{"formula": "LiRhSbYb", "sg": "#216", "xc": "SevenNet-0 (machine-learned potential)", "remark": "without LO-TO splitting", "highest-frequency Γ mode without LO–TO splitting [cm-1]": 304}
{"formula": "CoNbSb₃Ta", "sg": "#24", "xc": "r²SCAN", "net spin moment [μB per atom]": 0.28}
{"formula": "Se₈TiZr₃", "sg": "#65", "xc": "PET-OMat-S (machine-learned potential)", "volume per atom [Å^3/atom]": 26.0}
{"formula": "Sc8C4S2TeSe", "sg": "Imm2", "xc": "GGA-PBEsol", "cell length a [Å]": 3.445, "lattice constant b [Å]": 24.55, "length of lattice vector c [Å]": 5.975, "density [g/cm^3]": 4.459, "mean NN distance [Å]": 2.413}
{"formula": "Mn3Si2", "sg": "R-3m", "xc": "SevenNet-l3i5 (machine-learned potential)", "second-order elastic constant C44 [GPa]": 46.24, "polycrystalline Poisson's ratio ν (Hill average)": 0.409, "v_L (polycrystal) [km/s]": 6.191, "v_t (polycrystal) [km/s]": 2.424, "elastic-constant Debye temperature T_D [K]": 348.8}
{"formula": "TiIr5", "sg": "F-43m", "case": "on the lattice of TiCo5", "xc": "mTASK", "electronic DOS in a window of about ±0.2 eV centered on the Fermi energy [states/eV per atom]": 0.838}
{"formula": "In₂STe", "sg": "#46", "case": "(001)-plane biaxial strain: +2.4%", "xc": "r²SCAN", "maximum distance from In to its first-shell neighbors [Å]": 4.297, "perpendicular strain ε_⊥ along the (001) normal [%]": -1.695}
{"formula": "Sc2Ti2O7", "sg": "Fd-3m", "xc": "N12", "theoretical minimum direct band gap [eV]": 2.295}
{"formula": "Cs2FeBrF6", "sg": "I4/mmm", "case": "spins alternating (110) planes", "xc": "N12-SX", "net spin moment [μB per atom]": 0.00}
{"formula": "Zr3Bi2Sb", "sg": "Cmcm", "xc": "WC", "electronic DOS in a window of about ±0.4 eV centered on the Fermi energy [states/eV per atom]": 0.644}
{"formula": "Co₂IrTi₃", "sg": "#164", "case": "+1% [11̄00] uniaxial strain", "xc": "GGA-PBEsol", "net spin moment [μB per atom]": 0.39}
{"formula": "Au₂Nb₃", "sg": "#139", "case": "(001)-plane biaxial strain: -1%", "xc": "r²SCAN", "electronic DOS in a window of about ±0.2 eV centered on the Fermi energy [states/eV per atom]": 0.659, "strain energy per atom [meV atom⁻¹]": 3.377, "average of the two in-plane principal stresses (tension taken as positive) [GPa]": -2.880}
{"formula": "kesterite-type Cu₂Se₄SnZn", "case": "-1% [100] uniaxial strain", "xc": "GGA-PBEsol", "strain energy per atom [meV atom⁻¹]": 0.308, "uniaxial stress (tension positive) [GPa]": -0.408}
{"formula": "Gd₃OTi", "sg": "#115", "xc": "r²SCAN", "remark": "doubtful", "formation enthalpy [eV per atom]": -1.07}
{"formula": "Al₄Co₅Ge", "sg": "#123", "case": "opposite spins on successive (100) layers", "xc": "GGA-PBEsol", "electronic DOS in a window of about ±0.4 eV centered on the Fermi energy [states/eV per atom]": 0.633, "max. atomic spin moment m_s [Bohr magnetons]": 0.008, "energy difference ΔE relative to the calculation started from ferromagnetic (FM) order [meV per Co atom]": 7.24}
{"formula": "8H-CSi", "case": "(112̄0)-plane biaxial strain: -1.6%", "xc": "DFT-LDA", "volume per atom [Å^3/atom]": 10.0, "measured": "unstrained CSi (8-layer polytype, P63mc): volume = 10.34 Å³/atom (diffraction)"}